Simulation summary

Zr5NbC6 (C2/m), (10-1) surface
functional: r2SCAN
WF: 3.71 eV

wolframite-type manganese tungsten oxide, (010)-oriented surface, on: cation
functional: r2SCAN+U
CO adsorption energy (ΔE_ads) at a cationic metal or metalloid center: -0.35 eV
H2O adsorption energy (ΔE_ads) at a cationic metal or metalloid center: -0.82 eV
relative energy of adsorption ΔE_ad(CO) − ΔE_ad(H2O) at a surface metal or metalloid ion: 0.47 eV

tetragonal Ag2AlBSe4 (I-4)
functional: G0W0 with spin-orbit coupling
theoretical bandgap energy: 2.60 eV

orthorhombic perovskite gadolinium orthogallate
functional: r2SCAN
cell volume per atom: 11.2 Å3/atom

orthorhombic calcium zirconium trioxide
functional: r2SCAN
position of the hole polaron level relative to the valence band edge: 1.87 eV
self-trapping energy for holes: 0.69 eV
depth of the small hole polaron state localised on oxygen: 1.87 eV

tetragonal Au3Sn (I4/mmm), (211)-oriented surface
functional: r2SCAN
γ_surf: 0.49 J/m^2

hexagonal YCo3Ni2 (P6/mmm), (11-21)-oriented surface
functional: r2SCAN
WF: 4.02 eV

tetragonal ZrTaN (P4/nmm)
functional: r2SCAN
cell volume per atom: 14.5 Å3/atom

PbSO3 (Pnma)
functional: DD-RSH-CAM with spin-orbit coupling
theoretical bandgap energy: 5.45 eV

alpha-potassium hydrogen fluoride (I4/mcm)
functional: r2SCAN+rVV10
cell volume per atom: 12.9 Å3/atom
lab value: volume 13.68 Å³/atom (diffraction)

Na5TlF8 (I-4)
functional: HSE06
theoretical direct gap E_g^dir: 5.36 eV

Sn (Fm-3m), (111) surface
functional: r2SCAN
γ_surf: 0.32 J/m^2
lab value: Sn (I41/amd): mean surface energy 0.68 J/m² (solid at melting point)

monoclinic Li16BeFe8B7O32 (C2)
functional: HSE06
remark: the magnetic order is undecided
maximum local moment m_max: 3.80 μ_B
saturation magnetisation μ_0M_s: 0.02 T
magnetic energy difference ΔE = E_other − E_FM (lowest-energy other order): -45 meV per magnetic atom

rhombohedral LiTaN2 (R-3m)
functional: r2SCAN
cell volume per atom: 10.4 Å3/atom

monoclinic Cu2ZnSiTe3S (Cm)
functional: r2SCAN+rVV10
incompressibility: 66 GPa

C40 VSi2 (P6422)
functional: r2SCAN
shear modulus: 163 GPa
Young's modulus E: 379 GPa
lab value: shear modulus 147.9 GPa (single crystal, Hill average of measured single-crystal elastic constants), Young's modulus 331 GPa

monoclinic In31NbS32 (Cm)
functional: r2SCAN
mass density: 4.98 g cm⁻³
E_compound − E_competing phases: 54 meV/atom
atomisation energy per atom: 3.41 eV per atom

Hf4C3N (R-3m), (01-18) surface
functional: the study of adsorption in HSE06 (starting from r2SCAN's structures)
E_ads(H) from HSE06: -0.35 eV

Co2GaGe2 (P-3m1)
functional: PBEsol
net spin moment: 0.00 μB/atom

hexagonal SrCu4Al6 (P-6m2)
functional: r2SCAN
mass density: 4.76 g cm⁻³
E_compound − E_competing phases: 38 meV/atom
atomisation energy per atom: 3.83 eV per atom
electronic density of states at the Fermi level N(E_F): 0.24 per eV per atom

wurtzite gallium monophosphide (P6_3mc)
functional: r2SCAN
net spin moment: 0.00 μB/atom

TlMnZrF7 (Cmcm)
functional: r2SCAN+U
mass density: 5.29 g cm⁻³
E_compound − E_competing phases: -7 meV/atom

tetragonal ThAl4C4 (I4/m)
functional: r2SCAN
shear modulus: 113 GPa
Young's modulus E: 279 GPa

Y2C2Te (C2/c)
functional: r2SCAN+rVV10
incompressibility: 80 GPa

tetragonal ZnGa2SiAs4 (I-42m)
functional: QSGW with the vertex
E_g (QSGW with vertex corrections): 1.94 eV
minimum direct band gap from QSGW with vertex corrections: 1.94 eV

monoclinic Sr2Rh2Ga (C2/c)
functional: r2SCAN+rVV10
cell volume per atom: 22.6 Å3/atom

grossite monocalcium dialuminate
functional: r2SCAN
incompressibility: 123 GPa
lab value: bulk modulus 123 GPa (single crystal, high-pressure synchrotron single-crystal X-ray diffraction)

L12 YAl3 (Pm-3m), (221) surface
functional: r2SCAN
γ_surf: 1.14 J/m^2

LiV2O4 (Fd-3m)
functional: r2SCAN
maximum local moment m_max: 1.17 μ_B
saturation magnetisation μ_0M_s: 0.51 T
magnitude of the spin polarization at the Fermi level: 99 %
magnetic energy difference ΔE = E_other − E_FM (lowest-energy other order): 8 meV per magnetic atom

Mg4ZnO5 (I4/m), (310) surface
functional: r2SCAN+rVV10
semilocal ionization energy: 4.95 eV
electron affinity χ from a semilocal functional: 0.64 eV

B2 ScAg (Pm-3m), (211) surface
functional: r2SCAN
WF: 3.43 eV

tetragonal SbTe3 (P4/mmm), neutral vacancy on the Te sublattice, Te-rich conditions
functional: r2SCAN+rVV10
formation energy: -0.02 eV